Simulation summary

According to DFT-LDA, Cr₆ZnGeC₂ (space group P4/mmm, #123) has an energy of formation of 0.05 eV/atom. At the DFT (PBEsol) level, YSc₂GaN₄ (space group I4̄m2, #119) shows an energy of formation of -1.43 eV/atom. According to DFT-LDA, Sc3InN4 (space group Cmmm) (-1.2% biaxial strain in the (001) plane) has a volume of 11.1 Å³/atom. At the DFT (PBEsol) level, Mg₂InGa₃O₈ (space group R3̄m, #166) shows an energy of formation of -2.16 eV/atom. According to PET-OMat-S (machine-learned potential), Co₃Ni (space group Pm3̄m, #221) has a volume of 10.8 Å³/atom. At the PET-OMat-S+D3(BJ) (machine-learned potential) level, Bi₆TeSe₅ (space group P3m1, #156) shows a lowest optical phonon at the zone centre (negative if imaginary) of 18.21 cm⁻¹. At the rigid-ion Morse (force field) level, Co3Al2GeO8 (space group Imm2) (-1.5% uniaxial strain along [100]) shows an energy relative to the unstrained cell of 1.513 meV/atom and a uniaxial stress, positive in tension of -3.323 GPa. At the DFT (PBE) level, TaTiSi₄ (space group Amm2, #38) shows a volume of 14.7 Å³/atom. At the PET-MAD-S 1.6 (machine-learned potential) level, Cr3B4 (space group Immm) (+1% biaxial strain in the (001) plane) shows a volume of 7.9 Å³/atom. Measurements on unstrained Cr3B4 (Immm) find a volume of 8.20 Å³/atom (diffraction). According to r2SCAN meta-GGA, LiFePO₄ (space group I4̄, #82) (spin-restricted) has a calculated band gap of 0.00 eV. At the DFT (PBE) level, VCrH (space group Cm, #8) shows a lattice constant a of 4.335 Å, a lattice constant b of 2.879 Å, a lattice constant c of 4.375 Å, a density of 6.376 g/cm³, a mean distance to the nearest neighbour of 1.783 Å and a β of the conventional cell of 97.43 °. At the DFT (PBE) level, Mg₂Zn₂TeSe₃ (space group Fmm2, #42) (+1.5% equibiaxial strain in (001)) shows a lattice constant a of 8.561 Å, a lattice constant b of 8.601 Å, a lattice constant c of 11.78 Å, a density of 4.165 g/cm³, a mean distance to the nearest neighbour of 2.559 Å and a shortest distance from Zn to its first shell of neighbours of 2.511 Å. At the GW (G₀W₀@PBE) level, rock-salt NaF (space group Fm-3m) shows a calculated smallest direct gap of 10.57 eV. Experimentally, NaF (Fm-3m) has a band gap of 11.5 eV. According to DFT (PBEsol), InTe (space group Pnnm, #58) has a lowest optical phonon at the zone centre (negative if imaginary) of 28.88 cm⁻¹. At the DFT (PBEsol) level, RbCaInP₂ (space group P4̄m2, #115) (+2.4% equibiaxial strain in (001)) shows a volume of 34.4 Å³/atom. At the HSE06 hybrid DFT level, a sheet of In2ScSbSe2Te4 (remark: doubtful) shows an electron affinity of 5.12 eV. At the r²SCAN+rVV10 level, a nanosheet of SnZrS₄ shows a hole mass (harmonic mean over directions) of 0.463 m_e. At the PET-MAD-S 1.6+D3(BJ) (machine-learned potential) level, a nanosheet of Bi₃SbTe₆ (uniaxial ε = +2% along the shortest lattice translation) shows an energy relative to the unstrained cell of 1.736 meV/atom and a uniaxial stress, positive in tension of 0.843 N/m. At the r2SCAN meta-GGA level, Mg₂ZnO₃ (space group P3̄m1, #164) (+1.6% strain applied along the [11̄00] axis) shows a hole mass (harmonic mean over directions) of 1.147 m_e, an energy relative to the unstrained cell of 1.977 meV/atom and a uniaxial stress, positive in tension of 4.326 GPa. According to r2SCAN meta-GGA, HfAg₃ (space group P6₃/mmc, #194) has a density of 11.30 g/cm³, a mean distance to the nearest neighbour of 2.926 Å, a lattice constant a of 6.009 Å, a lattice constant c of 9.435 Å and a mean distance from the Ag site to its 12 nearest neighbours of 2.966 Å. According to DFT (PBE), HfMoCN (space group P3m1, #156) has a density of states within about 0.2 eV of the Fermi level of 0.370 states/eV per atom and a mean Fermi velocity of 3.800 10⁵ m/s. At the GFN1-xTB (tight binding) level, Bi2Se (space group I41/amd) (+0.5% uniaxial strain along [001]) shows an energy relative to the unstrained cell of 0.201 meV/atom and a uniaxial stress, positive in tension of 0.386 GPa. According to rev-vdW-DF2, HgS (space group Cmcm, #63) (in the PbS lattice) has a mean distance to the nearest neighbour of 2.578 Å and a mean distance from the Hg site to its 5 nearest neighbours of 2.907 Å. At the DFT (PBEsol) level, LuAlTa₂Se₈ (space group Cm, #8) (in the LuScTa₂Se₈ lattice) shows a calculated band gap of 0.45 eV. At the r2SCAN meta-GGA level, Li₇Pb₂ (space group Cmmm, #65) (+0.75% strain applied along the [100] axis) shows a longest distance from Li to its first shell of neighbours of 3.510 Å. According to DFT (PBEsol), Mn2SSe (space group R-3m) (+4.5% biaxial strain in the (0001) plane) has a strain normal to the (0001) plane of -4.097 %. At the PET-OMAD-S (machine-learned potential) level, CdZn5O6 (space group Cm) (-1.2% biaxial strain in the (100) plane) shows an energy relative to the unstrained cell of 2.298 meV/atom and a mean in-plane stress, positive in tension of -2.450 GPa. According to rev-vdW-DF2, W₄SSe₆Te (space group Cm, #8) (-1.5% equibiaxial strain in (100)) has a volume of 20.4 Å³/atom. According to MACE-MPA-0 (machine-learned potential), RuCo₂NiSi₄ (space group R3̄m, #166) (-3.6% strain applied along the [112̄0] axis) has an energy relative to the unstrained cell of 5.419 meV/atom and a uniaxial stress, positive in tension of -4.000 GPa. At the DFT (PBE) level, Co2Pt2PdNi (space group C2/m) shows a net moment of 0.93 μB/atom. At the DFT (PBEsol) level, Ag₂AuSn (space group P3m1, #156) (+1.5% equibiaxial strain in (0001)) (remark: doubtful) shows a longest distance from Ag to its first shell of neighbours of 3.075 Å. At the DFT (PBE) level, Cu₃BrI₂ (space group Cm, #8) (chemically ordered, Cm) shows a hole mass (harmonic mean over directions) of 0.457 m_e and an energy relative to the Imm2 order of 2.524 meV/atom.